Within r²SCAN, Sr5Ga6O14 (Cmc21) is found to have a volume of 14.8 Å³/atom.
MgCsTeBr (P-42m) was studied in r2SCAN+rVV10, where its volume equals 37.9 Å³/atom.
potassium vanadium trioxide (Pbcm) was studied in r²SCAN, where its volume equals 15.7 Å³/atom. As measured, it has a volume of 15.87 Å³/atom (diffraction).
Sc4CsSe6 (Pmm2) was studied in r²SCAN, where its volume equals 28.3 Å³/atom.
ZnBaLi4 (Pmmm) was studied in r²SCAN, where its volume equals 25.9 Å³/atom.
Within r2SCAN+rVV10, Ag2SnSe2S (Cmc21) is found to have a volume of 26.0 Å³/atom.
Within r2SCAN+U, NiBaO2 (Cmcm) is found to have a volume of 15.7 Å³/atom. When it is measured, the volume is 15.58 Å³/atom (diffraction).
Within r²SCAN, Nb8Bi3N6 (P-3) is found to have a volume of 15.8 Å³/atom.
Within r²SCAN, TaTi7C8 (Fm-3m) is found to have a volume of 10.3 Å³/atom.
Within r²SCAN, ZrOs2Si (Fm-3m) is found to have a volume of 15.1 Å³/atom.
Th2RbP3 (P6_3/mmc) was studied in HSEsol, where its volume equals 29.2 Å³/atom.
GeWO5 (P4/n) was studied in r2SCAN+U+rVV10, where its volume equals 11.9 Å³/atom.
Within r²SCAN, copper(I) perrhenate (P2/c) is found to have a volume of 10.9 Å³/atom.
Al2In4S9 (Cmc2_1) was studied in r2SCAN+rVV10, where its volume equals 22.8 Å³/atom.
Within vdW-DF-cx, TiAsTe4 (Cm) is found to have a volume of 26.4 Å³/atom.
Nb3CsO6 (P-62m) was studied in r²SCAN, where its volume equals 17.2 Å³/atom.